Formula & Space group & Case & Method & Remark & Result & observed \\
\hline
ordered Zr$_{0.5}$Ti$_{0.5}$Si & Pmc2$_{1}$ & - & DFT-PBEsol & doubtful: it includes the strain energy of another functional's geometry & E$_{form}$ -0.89 eV per atom & - \\
(110) CoRu$_{2}$Sn surface & Fm$\bar{3}$m & 4.3 Å thin film & DFT-r2SCAN & - & computed band-gap energy 0.00 eV & - \\
(001) Pb$_{3}$Se$_{2}$Te surface & Immm & 19.8 Å thin film & DFT (LDA) & - & valence band maximum below the vacuum level 4.72 eV & - \\
F$_{4}$H$_{3}$K & R$\bar{3}$c & - & HSE06@PBE & - & computed width of the largest electronic gap close to E$_{F}$ 9.621 eV; computed ε(lowest unoccupied) − ε(highest occupied) 9.621 eV & - \\
Si$_{4}$TaTi$_{3}$ & Pmmm & neutral Ti-on-Ta antisite (TiTa), calculated in a cell of 32 atoms & DFT-PBEsol & - & density of states N(E) averaged over approximately E$_{F}$ ± 0.4 eV 0.600 states/eV per atom & - \\
(001) O$_{2}$Ti-B surface & - & 6.3 Å thin film & LAK & - & valence band maximum below the vacuum level 7.28 eV & O2Ti (P42/mnm): ionisation energy = 7.36 eV (single crystal, (001) face, photoelectron spectroscopy) \\
BaH$_{3}$NO$_{6}$Sr & P$\bar{6}$ & - & HSEsol & doubtful: it includes the strain energy of another functional's geometry & energy of mixing ΔE$_{mix}$ (reference states: Sr$_{2}$H$_{3}$NO$_{6}$ and Ba$_{2}$H$_{3}$NO$_{6}$, both in space group P$\bar{6}$2m) 2.831 meV per atom & - \\
ordered Zr$_{1.5}$Ti$_{0.5}$N & Amm2 & neutral Zr vacancy (VZr) (site 1 of 2), calculated in a cell of 24 atoms & DFT-PBE & - & density of states N(E) averaged over approximately E$_{F}$ ± 0.4 eV 0.643 states/eV per atom & - \\